DFT results

Within LDA, zinc-blende GaSb in F-43m is found to have an average volume per atom of 28 Å^3/atom. N substituting for C (NC) (site 1 of 5) in Hf₃Ta₃BC₅ in #1 (1 in 15) was studied in r2SCAN, where its average DOS within approximately ±0.4 eV of the Fermi level equals 0.247 states/eV per atom. CsNa₂BO₃ (100) in #59 (11.7 Å film) was studied in PBE+D3(BJ), where its ionisation energy equals 4.0 eV. Within r2SCAN, MoAs₂ (100) in #12 (15.8 Å film) is found to have a ⟨dNN⟩ of 2.553 Å, a z_max − z_min of the slab's atomic positions of 14.12 Å and a closest atom–atom distance of 2.449 Å. Within HSE06@PBE, YAl₂N₃ (100) in #11 (11.1 Å film) is found to have an electron affinity (EA) of 2.8 eV. Sc substituting for Ti (11-fold site) in Ti in P6/mmm (11.1% Sc) was studied in r2SCAN, where its average DOS within approximately ±0.4 eV of the Fermi level equals 1.031 states/eV per atom. alpha-LiAlO₂ (11-20) in #166 (4.2 Å film) was studied in PBEsol+D3(BJ), where its electron affinity (EA) equals 2.8 eV. As measured, the (001) surface of MgO (Fm-3m) has a surface energy of 1.15 J/m² ((001) face, extrapolated to 0 K). MgO (001) (12.6 Å film) was studied in MACE-MPA-0 (machine-learned potential), where its surface energy equals 0.7 J/m2. A neutral In vacancy in InGa3N4 in P3m1 (32-atom cell) was studied in PBEsol (remark: doubtful: the moment doesn't fit the electron count, so bands are partly filled on this k-mesh), where its net magnetic moment of the simulation cell (spin only) equals 2 μ_B and its largest atomic spin magnetic moment equals 0.346 μ_B. A two-dimensional structure of ordered MoS₁.₅Se₀.₅ in #8 (2 layers) was studied in PBE (remark: doubtful), where its ionisation energy equals 5.8 eV. Ge substituting for As (GeAs) in ordered AlP₀.₅As₀.₅ in #160 (1 in 7) was studied in PBEsol (remark: doubtful: it includes the strain energy of another functional's geometry), where its energy of substitution equals 2.0 eV. Experimentally, Ge (Fd-3m) has a volume of 22.64 Å³/atom (298 K, diffraction). Within PBE, hexagonal-diamond Ge is found to have an average volume per atom of 24 Å^3/atom. Within r2SCAN, Zr₃Ta₂C₅ in #166 is found to have an average DOS within approximately ±0.4 eV of the Fermi level of 0.247 states/eV per atom. Within revPBE, the neutral N vacancy (VN) (site 1 of 5) in Al₆N₅P in #156 (36-atom cell) is found to have an average DOS within approximately ±0.4 eV of the Fermi level of 0.180 states/eV per atom. Within PBE, the (001) surface of rock-salt LiBr in Fm-3m (13.8 Å film) is found to have an electron affinity (EA) of 1.8 eV. A thin (110)-oriented layer of GaAs (about 10 Å thick) was studied in r2SCAN, where its electron affinity (EA) equals 4.1 eV.